First-principles data

InS (space group P63/mmc) (at 2 GPa) was studied in r2SCAN+D3(BJ), where its m_e* equals 0.17 m0. In experiments on InS (orthorhombic, Pnnm) at ambient pressure, the electron mass is 0.4 m_e.
NaBeAs (space group P6_3/mmc, no. 194) was studied in r2SCAN, where its mean atomic volume equals 18.7 Å³/atom. Experimentally, it has a volume of 18.85 Å³/atom (diffraction).
Within r2SCAN, pyrochlore Lu2Mn2O7 (at 4 GPa) is found to have a mean atomic volume of 10.6 Å³/atom.
LuFeNS (space group P4/mmm, no. 123) was studied in r2SCAN (remark: not the ground state), where its enthalpy of formation equals -0.98 eV per atom.